Simulation summary

Formula & Space group & Theory & Volume per atom [Å^3/atom] & experiment \\
\hline
O7TaY3 & #63 & MACE-MPA-0 (machine-learned potential) & 13.5 & O7TaY3 (C2221): volume = 13.17 Å³/atom (diffraction) \\
Ga3Al2Sb5 & Cm & PET-OMAD-S (machine-learned potential) & 28.8 & - \\
InScNBi & P3m1 & PBE & 22.8 & - \\
CsF2K3O6P2 & #31 & r2SCAN & 17.7 & - \\